## Fe2CoNi [Fm-3m], at 6 GPa
GGA-PBE results
calculated band gap: 0.00 eV

## CoNi3Cu8 [Pm-3m], -1.2% biaxial strain in the (110) plane
GGA-PBE results
calculated band gap: 0.00 eV

## BeZnO₂ [Pmn2₁, #31], biaxial ε∥ = -3%, (001) plane
HSE06@PBE results
calculated band gap: 4.14 eV

## tetragonal PbTiO₃
HSEsol results
calculated band gap: 2.95 eV

## α-PbO2-type SnO2 [Pbcn]
r2SCANh results
calculated band gap: 2.88 eV
experiment: SnO2 (Pbcn): band gap = 3.74 eV (film, optical transmission)

## tetragonal ZrO₂, +3% axial strain along [001] at fixed cross-section
GW (G₀W₀@PBE) results
calculated band gap: 5.65 eV
experiment: unstrained ZrO2 (tetragonal, P42/nmc): band gap = 5.8 eV

## LiTaN₂ [R3̄m, #166]
r²SCAN results
calculated band gap: 1.66 eV

## Hf₂SSe₃ [P3m1, #156], uniaxial strain ∥ [112̄0]: +1.2%
HSE results
calculated band gap: 1.11 eV
experiment: unstrained Hf2SSe3 (alloy, P-3m1): band gap = 1.35 eV (300 K, optical absorption edge)

## CeSnO₄ [C2/c, #15]
rSCAN results
calculated band gap: 2.12 eV

## Cu2SSe [P3m1], -2.25% biaxial strain in the (0001) plane
BLYP results
calculated band gap: 0.00 eV

## HfTiO₄ [I4̄m2, #119], +0.75% [110]/[001] shear strain
HSEsol results
remark: doubtful: the cells may differ in a second way, such as a distortion that only some of them made, so their differences needn't come from the stated change
calculated band gap: 3.99 eV
experiment: HfTiO4 (orthorhombic, Pbcn): optical gap = 3.42 eV (film, annealed, indirect allowed transition, XPS Hf:Ti 0.38:0.62, optical absorption)

## ZrTi3O8 [P3m1]
RPBE results
calculated band gap: 3.45 eV

## GaF₃ [R3̄c, #167]
PBE0 results
calculated band gap: 7.82 eV
experiment: band gap = 9.8 eV

## SrTiO₃ [P6₃/mmc, #194], biaxial ε∥ = +3.6%, (0001) plane
HSE results
calculated band gap: 2.98 eV
experiment: SrTiO3 (perovskite): band gap = 3.2 eV (n-type anode, band-gap light photon energy)

## Sr2InTaO6 [I4/m]
HSE06@PBE results
calculated band gap: 6.06 eV
experiment: Sr2InTaO6 (P21/c): band gap = 3.84 eV (powder, diffuse reflectance)

## Nb₄CN₃ [Cm, #8]
GGA-PBEsol results
calculated band gap: 0.00 eV

## In₃GaP₂As₂ [Cm, #8], uniaxial strain ∥ [010]: -0.5%
GGA-PBEsol results
calculated band gap: 0.16 eV

## In₃BAs₄ [Pm, #6]
LDA results
calculated band gap: 0.00 eV

## beta-GaAlO₃, (010) biaxial strain, ε∥ = +2.4%, ε⊥ = 0
HSE06@PBE results
calculated band gap: 4.35 eV
experiment: GaAlO3 (alloy, R-3c): band gap = 6.45 eV (film, XPS energy-loss onset)

## NbSi₃C₄ [P3m1, #156]
vdW-DF2 results
calculated band gap: 0.00 eV

## Zr₃MoN₄ [Cmmm, #65], +1.5% axial strain along [010] at fixed cross-section
LDA results
calculated band gap: 0.00 eV

## ScVSiGe [Pmc2₁, #26], biaxial ε∥ = -2.4%, (100) plane
rVV10 results
calculated band gap: 0.00 eV

## MoRu3 [Imm2], +1.5% uniaxial strain along [001]
GGA-PBE results
calculated band gap: 0.00 eV

## rhombohedral CuScO₂
HSE03+SOC results
calculated band gap: 3.39 eV
experiment: optical gap = 3.88 eV (3-layer polytype, powder, UV-vis absorption spectra)